First-principles data

r²SCAN+rVV10 gives orthorhombic Rb$_2$Zn$_3$O$_4$ (space group Ibam) a ΔE$_f$ of -1.6 eV atom⁻¹.
r²SCAN+rVV10 predicts that Pd7Au2Bi (space group C2/m) has a ΔE$_f$ of -0.2 eV atom⁻¹.
PBE predicts that tetragonal LaCoSi (space group P4/nmm) (without spin polarization) has a ΔE$_f$ of -0.7 eV atom⁻¹.
r2SCAN predicts that Ca5Pd2Sn (space group I4/mcm) has a ΔE$_f$ of -0.7 eV atom⁻¹.
r2SCAN predicts that LiScSiO4 (space group Pnma) has a ΔE$_f$ of -3.2 eV atom⁻¹.
r²SCAN+rVV10 gives ThIr5 (space group P6/mmm) a ΔE$_f$ of -0.4 eV atom⁻¹.
r2SCAN predicts that Sr3La4O9 (space group P-3m1) has a ΔE$_f$ of -3.4 eV atom⁻¹.
r²SCAN+D4 predicts that orthorhombic TiOCl (space group Pmmn) has a ΔE$_f$ of -2.7 eV atom⁻¹. In experiments on it, the formation enthalpy is -180 kcal/mol (298 K).
r2SCAN predicts that orthorhombic BiCd$_2$O$_2$(PO$_4$) (space group Pnma) has a ΔE$_f$ of -1.8 eV atom⁻¹.
r2SCAN predicts that ilmenite CdTiO3 (space group R-3) has a ΔE$_f$ of -2.5 eV atom⁻¹. Experiment gives it a formation enthalpy of -1186.6 kJ/mol (hexagonal, 298 K).
r²SCAN+rVV10 predicts that monoclinic SrCa$_2$(O$_2$)$_3$ (space group C2/c) has a ΔE$_f$ of -2.2 eV atom⁻¹.
r2SCAN gives tetragonal K$_2$SrBr$_3$Cl (space group P$\bar{4}$) a ΔE$_f$ of -2.2 eV atom⁻¹.
r2SCAN gives La2Sb (space group I4/mmm) a ΔE$_f$ of -1.1 eV atom⁻¹. As measured, it has a formation enthalpy of -293.8 kJ/mol (300 K, direct-reaction isoperibol calorimetry).
r²SCAN+rVV10 predicts that ZrNBr (space group R-3m) has a ΔE$_f$ of -1.9 eV atom⁻¹.
PBE predicts that tetragonal CsPd$_2$P$_2$ (space group I4/mmm) has a ΔE$_f$ of -0.5 eV atom⁻¹.
HSE06+D3 predicts that tetragonal YOI (space group P4/nmm) has a ΔE$_f$ of -3.0 eV atom⁻¹.
r2SCAN predicts that orthorhombic LiSiBO$_4$ (space group C222$_1$) has a ΔE$_f$ of -2.7 eV atom⁻¹.
r²SCAN+rVV10 gives hexagonal CsV$_3$SnSb$_4$ (space group P6/mmm) a ΔE$_f$ of -0.3 eV atom⁻¹.
LDA gives trigonal Cs$_4$Li$_3$F$_7$ (space group P321) a ΔE$_f$ of -2.9 eV atom⁻¹.
r²SCAN+rVV10 gives 1T-Lu2CCl2 (space group P-3m1) a ΔE$_f$ of -1.9 eV atom⁻¹.
HSE06+D3 predicts that rhombohedral Tl$_2$Sn$_2$TeS$_2$ (space group R$\bar{3}$m) has a ΔE$_f$ of -0.3 eV atom⁻¹.
r2SCAN gives rhombohedral LaOF (space group R-3m) a ΔE$_f$ of -4.2 eV atom⁻¹. In the lab, LaOF (R-3m) shows a formation enthalpy of -1211 kJ/mol, or -4.184 eV/atom (powder, 298 K, oxide melt drop solution calorimetry).
r2SCAN predicts that trigonal SrAlH$_4$Cl (space group P3m1) has a ΔE$_f$ of -0.8 eV atom⁻¹.
PBE predicts that hexagonal ScNbN$_2$ (space group P6$_3$/mmc) has a ΔE$_f$ of -1.6 eV atom⁻¹.